DFT results

Task: estimate the HSE06 hybrid DFT result for cubic Zn$_{2}$Sc$_{6}$O in Fm$\bar{3}$m (on the lattice of Mg2Sc6O).
Answer: calculated bandgap 0.00 eV

Q: What does DSH give for tetragonal Al$_{2}$PBi in I$\bar{4}$2d (+3% uniaxial strain along [001])?
A: The calculated bandgap is 1.59 eV.

Task: estimate the GW (G₀W₀@r2SCAN) result for Hg2Zn4TeSSe4 in C2.
Answer: calculated bandgap 1.22 eV

Task: estimate the TM result for rhombohedral Sb$_{2}$S$_{2}$Te in R$\bar{3}$m.
Answer: calculated bandgap 0.75 eV

Task: estimate the HSE06 hybrid DFT result for hexagonal Hf$_{3}$AuAl$_{3}$Si$_{2}$ in P$\bar{6}$2m.
Answer: calculated bandgap 0.00 eV

Q: What does vdW-DF-cx give for tetragonal ordered Ba$_{0.25}$Sr$_{0.75}$Te in P4/mmm?
A: The calculated bandgap is 1.63 eV.

Task: estimate the DSH result for cubic Sr$_{6}$ZrSe$_{8}$ in Fm$\bar{3}$m (on the lattice of Ca6ZrSe8).
Answer: calculated bandgap 3.09 eV

In the lab, Sn3O4 (P21/c) shows a band gap of 2.61 eV (nanostructure, diffuse reflectance).
Task: estimate the HSE06 hybrid DFT result for monoclinic tritin tetroxide in P2$_{1}$/c.
Answer: calculated bandgap 2.49 eV

Q: What does r2SCAN+rVV10+SOC give for trigonal IrAg$_{2}$CuAl$_{4}$ in P3m1 (-0.8% uniaxial strain along [11-20])?
A: The calculated bandgap is 0.00 eV.

Q: What does HSE06 hybrid DFT give for CsKRb2Mg4Sb4 in I4mm?
A: The calculated bandgap is 1.64 eV.

Q: What does PBE0 give for tetragonal YSc$_{2}$InN$_{4}$ in P4mm (+1.5% biaxial strain in the (001) plane)?
A: The calculated bandgap is 2.20 eV.

Task: estimate the r2SCAN meta-GGA result for ZnSb2 in Immm (on the lattice of MgSb2).
Answer: calculated bandgap 0.00 eV

Q: What does PBEsol+DMFT give for orthorhombic VAu$_{2}$ in Cmcm?
A: The calculated bandgap is 0.00 eV.

Q: What does r2SCAN meta-GGA give for trigonal ordered Ba$_{0.5}$Ca$_{0.5}$AuZn in P$\bar{3}$m1?
A: The calculated bandgap is 0.00 eV.

Measurements on Mg0.5Zn0.5O (alloy) find a band gap of 4.5 eV (film).
Q: What does HSE06 hybrid DFT give for MgZnO2 in P-4m2?
A: The calculated bandgap is 3.68 eV.

Q: What does r2SCAN-L give for tetragonal ordered ZnS$_{0.5}$Se$_{0.5}$ in I$\bar{4}$2d (+1% biaxial strain in the (110) plane, other dimensions held)?
A: The calculated bandgap is 1.86 eV.